First-principles data

| Formula | Symmetry | System | Method | Bulk modulus [GPa] | experimental value |
|---|---|---|---|---|---|
| Al2V2O7 | P-1 | no spin | DFT (r2SCAN) | 218 | - |
| tetragonal Mn₃Ir | I4/mmm | - | DFT (r2SCAN) | 134 | - |
| chalcopyrite MgSiN₂ | - | - | r2SCAN+rVV10 | 190 | MgSiN2 (Pna21): bulk modulus 184 GPa (powder) |
| tetragonal HoVO₄ | I4₁/a | - | DFT (r2SCAN) | 164 | bulk modulus 160 GPa (powder, high-pressure XRD in argon) |
| orthorhombic Os₃TaO₈ | Immm | - | DFT (r2SCAN) | 288 | - |
| tetragonal Ba₂Ti₂O₅ | P4/mmm | - | DFT (r2SCAN) | 132 | - |
| tetragonal TiCrGe | I4/mmm | - | DFT (r2SCAN) | 122 | - |
| triclinic Cs₄Na₂Cu₅AlF₂₄ | P1̄ | - | r2SCAN+U | 48 | - |
| tetragonal Mn₂CuAl | P4/mmm | - | DFT (r2SCAN) | 98 | - |
| tetragonal Zr₃Nb₂PtSn₂ | I4/m | - | DFT (r2SCAN) | 141 | - |
| tetragonal Y₇Zn₂H₁₀ | I4/mmm | - | DFT (PBEsol) | 79 | - |
| manganochromite (MnCr₂O₄) | - | - | r2SCAN+U | 187 | bulk modulus 199.2 GPa (powder, synchrotron XRD in diamond-anvil cell to 9 GPa) |